PET-OMat-S (machine-learned potential) predicts that a Cu atom occupying a Ge lattice site (CuGe) (next to 1 S and 2 Se) in Ge7S3SeTe3 (space group #1) (1-in-14 replacement) (remark: doubtful) has a substitutional energy of 0.10 eV.
r2SCAN meta-GGA gives CuO (space group P42/mmc) a unit cell dimension a of 2.895 angstrom and a lattice parameter c of 5.122 angstrom.
HSE06 hybrid DFT gives Ni2Co4PdPt (space group #6) an electronic DOS in a window of about ±0.4 eV centered on the Fermi energy of 0.269 states/eV per atom, a spin polarisation near the Fermi level of 2.15 % and a maximum site-projected spin moment of 2.284 μ_B.
SG4 gives V3Mo2Rh (110) (space group #123) (4.3 Å thick film) a work function φ of 4.48 eV.
r2SCAN meta-GGA gives BaSrCoWO6 (space group F-43m) (remark: not the ground state) a unit cell dimension a of 7.993 angstrom.
HSE06 hybrid DFT predicts that Hf3Ta3Zr2V (space group #146) has a calculated band-gap energy of 0.00 eV.
BLYP predicts that a neutral Rb interstitial in RbFeGaF6 (space group P312) (27-atom cell) has a net spin magnetic moment per cell of 11.05 μ_B and a maximum site-projected spin moment of 3.463 μ_B.
DFT (PBEsol) gives HfGeSe (100) (space group #129) (7.4 Å thick film) a surface formation energy of 1.36 J m⁻².
r2SCAN meta-GGA gives a Cr atom occupying a Si lattice site (CrSi) (site 3 of 4) in SnSi2N4 (space group #6) (1-in-8 replacement) (remark: doubtful: two programs disagree under PBEsol) a maximum site-projected spin moment of 1.846 μ_B.
r2SCAN meta-GGA predicts that TiVO4 (space group #26) has a maximum site-projected spin moment of 0.800 μ_B.
r2SCAN meta-GGA gives a Sc atom occupying a Zn lattice site (ScZn) in InGaZnO4 (space group #160) (1-in-4 replacement) a substitutional energy of -3.73 eV.
DFT-LDA predicts that ZrAuIn (11-20) (space group #186) (9.1 Å thick film) has a calculated band-gap energy of 0.00 eV.
r2SCAN meta-GGA gives SrCd2Ge2 (100) (space group #139) (8.9 Å thick film) a surface formation energy of 0.73 J m⁻².
HSE03 gives a neutral Au vacancy (VAu) in La3Au2Cu4 (space group #12) (27 atoms per supercell) an electronic DOS in a window of about ±0.4 eV centered on the Fermi energy of 0.613 states/eV per atom.
HSE06 hybrid DFT predicts that a 2D sheet of ZrTiSe4 has an electron affinity (EA) of 5.21 eV.
r²SCAN+rVV10 predicts that Mg2Rh2Al (100) (space group #127) (9.4 Å thick film) has a calculated band-gap energy of 0.00 eV.
r²SCAN+rVV10 predicts that SrZrSb2O8 (space group Cmmm) has an average electron effective mass of 0.36 mₑ.
MACE-MPA-0 (machine-learned potential) predicts that HfCoSi (space group I4/mmm) has a C44 of 82.99 GPa, a Poisson's ratio νH in the Hill approximation of 0.269, a polycrystalline longitudinal sound velocity of 5.206 km/s, a polycrystalline transverse sound velocity of 2.927 km/s and an elastic Debye temperature θD of 395.0 K.
SevenNet-l3i5 (machine-learned potential) predicts that MgCd2Zn5O8 (space group #6) has an E_form of -1.45 eV atom⁻¹.
r²SCAN+rVV10 predicts that a neutral In vacancy (VIn) in CuInHf2O6 (space group #146) (40 atoms per supercell) has a net spin magnetic moment per cell of 3 μ_B and a maximum site-projected spin moment of 0.610 μ_B.
DD-r²SCANH predicts that a S atom occupying a Cl lattice site (SCl) (site 2 of 2) in Cs4Cl3Br (space group #65) (1-in-12 replacement) (remark: doubtful) has a calculated maximum gap around the Fermi energy of 4.669 eV.
r2SCAN meta-GGA gives La3IrPd2Sn3 (10-10) (space group #189) (6.5 Å thick film) a mean nearest-neighbour distance of 2.848 angstrom, a height difference between the highest and lowest nuclei in the film of 5.150 angstrom and a shortest nearest-neighbor distance of 2.727 angstrom.
r2SCAN meta-GGA predicts that ZrTiZnGa (100) (space group #119) (8.3 Å thick film) has a surface formation energy of 1.70 J m⁻².
In the lab, undoped LaNbO4 (monoclinic fergusonite, C2/c) shows a band gap of 4.35 eV (powder, UV-vis diffuse reflectance). DD-RSH-CAM gives a Zn atom occupying a Nb lattice site (ZnNb) in fergusonite LaNbO4 (space group #15) (1-in-4 replacement) (remark: doubtful) a calculated maximum gap around the Fermi energy of 2.198 eV.